orthorhombic Al2CdSe4 (Pmm2)
functional: HSE06
theoretical min. direct gap: 1.83 eV
measured: Al2CdSe4 (I-4): band gap = 3.07 eV (single crystal, 85 K, transmittance and reflectance)

CsAgCl2 (P4/nmm)
functional: HSEsol
theoretical min. direct gap: 3.95 eV
calculated density: 4.25 g/cm^3
decomposition energy ΔEd (compound minus competing phases): -7 meV/atom

orthorhombic WCu2O4 (Fmm2)
functional: HSE06
theoretical min. direct gap: 1.46 eV
calculated density: 6.67 g/cm^3
decomposition energy ΔEd (compound minus competing phases): 25 meV/atom
measured: WCu2O4 (P1): band gap = 1.97 eV (powder, diffuse reflectance)

Rb2NiCl6 (Fm-3m)
functional: HSE06
theoretical min. direct gap: 1.69 eV